| formula | space group | case | theory | result | expt. |
|---|---|---|---|---|---|
| Sb2S2Se | C2/m, No. 12 | P at the S position (3-fold site), 1 in 12 | rVV10 | substitution energy 1.44 eV | - |
| CeSiO4 | I41/amd | - | r2SCAN | volume 12.7 Å³/atom | volume 12.49 Å³/atom (diffraction) |